Volume, by material and method

KCN7 (P21/c). Calculations give 14.72 Å³/atom with r²SCAN. Experiment gives 14.36 Å³/atom (100 K, diffraction).

C8H9BrF3NO (P1). Calculations give 9.99 Å³/atom with r2SCAN+rVV10. In the lab it is 10.84 Å³/atom (200 K, diffraction).

moganite-type AlPO4. Calculations give 12.87 Å³/atom with r²SCAN. In the lab it is 12.82 Å³/atom (300 K, diffraction).

GdCr2Al20 (Fd-3m). Calculations give 16.08 Å³/atom with r²SCAN. In the lab it is 16.43 Å³/atom (293 K, diffraction).

C12H16CoN2O8 (Imm2). Calculations give 8.68 Å³/atom with r2SCAN+rVV10. In the lab it is 8.90 Å³/atom (298 K, diffraction).

marcasite-type FeSe2 (Pnnm). Calculations give 15.91 Å³/atom with GGA-PBEsol, 15.51 Å³/atom with LDA, 16.53 Å³/atom with HSE, 16.09 Å³/atom with PBE+D3 and 16.45 Å³/atom with r²SCAN. Measurements give 16.61 Å³/atom (diffraction).

Li2UO4 (Pnma). Calculations give 11.63 Å³/atom with r²SCAN. Experiment gives 11.73 Å³/atom (diffraction).

KLi6BiO6 (R-3m). Calculations give 11.02 Å³/atom with PBE+D4, 10.59 Å³/atom with r²SCAN, 10.67 Å³/atom with GGA-PBEsol, 11.02 Å³/atom with GGA-PBE and 10.53 Å³/atom with HSE. In the lab it is 10.65 Å³/atom (293 K, diffraction).